DFT results

crystal & space group & functional & calculated E$_{g}$ [eV] & experimental value \\
\hline
HfRhSi & No. 62 & r2SCAN & 0.0 & - \\
Mg(BrO$_{3}$)$_{2}$ & No. 43 & r2SCAN & 4.4 & - \\
NaNi$_{2}$AlO$_{6}$ & No. 13 & r2SCAN+rVV10 & 1.9 & - \\
ZnInTe$_{2}$Br & No. 122 & HSE06 & 2.1 & - \\
NaGe$_{2}$N$_{3}$ & No. 36 & DD-r2SCANH with spin-orbit coupling & 4.7 & - \\
γ′-Ni3Al & Pm-3m & BEEF-vdW & 0.0 & band gap = 0 eV (Cu3Au type, a metal, no gap) \\
Bi$_{2}$SeS$_{2}$ & No. 160 & HSE06 & 1.1 & - \\
Te8Se & C2 & HSE06 & 0.7 & - \\
Cs$_{2}$PbZnF$_{6}$ & No. 225 & HSE06 & 5.8 & - \\
K3NaNi2As4 & Pmmn & HSE06 & 1.3 & - \\
chalcopyrite LiGaSe$_{2}$ & - & DD-RSH-CAM with spin-orbit coupling & 3.9 & band gap = 3.4 eV (powder, optical band gap) \\
BaBeSi2Te6 & P1 & DD-r2SCANH with spin-orbit coupling & 1.9 & - \\
Cu2SnS3 & Imm2 & HSE06 with spin-orbit coupling & 0.5 & - \\
RbSr2Br5 & I4/mcm & HSE06 & 5.7 & - \\
CaThF$_{6}$ & No. 51 & HSE06 & 8.9 & - \\
Bi$_{2}$TaO$_{5}$F & No. 8 & HSE06 & 3.4 & - \\
PbCdCl$_{4}$ & No. 141 & DD-RSH-CAM with spin-orbit coupling & 4.6 & - \\
BaAlBO4 & R3c & DD-r2SCANH with spin-orbit coupling & 7.9 & - \\
hexagonal ZrO & P-62m & r2SCAN & 0.0 & - \\
LuY$_{2}$O$_{4}$I & No. 36 & HSE06 & 5.5 & - \\
antifluorite Rb$_{2}$O & - & GW (G0W0@r2SCAN) & 3.1 & - \\
LiYHfO$_{4}$ & No. 119 & HSE06 & 5.3 & - \\
cadmoselite (CdSe) & - & HSEsol & 1.5 & band gap = 1.7 eV (hexagonal) \\
Bi$_{3}$O$_{2}$Cl$_{2}$F$_{3}$ & No. 2 & HSE06 & 4.4 & - \\
Zn$_{2}$SiS$_{4}$ & No. 121 & DD-RSH-CAM with spin-orbit coupling & 4.8 & - \\
LiFeAs & No. 62 & PBE & 0.0 & - \\
MnNiP & No. 62 & PBE & 0.0 & - \\
LaPdBi & No. 216 & HSE06 & 0.5 & band gap = 0.05 eV (polycrystal, Arrhenius slope of high-temperature resistivity) \\
CsCuZn$_{2}$Se$_{3}$ & No. 131 & r2SCAN+rVV10 & 0.8 & - \\
ZrNbC$_{2}$ & No. 166 & r2SCAN & 0.0 & - \\
SiO$_{2}$N & No. 36 & GW (G0W0@r2SCAN) & 10.0 & - \\
Ca2MgSnS4 & P4/mmm & HSE06 & 0.0 & - \\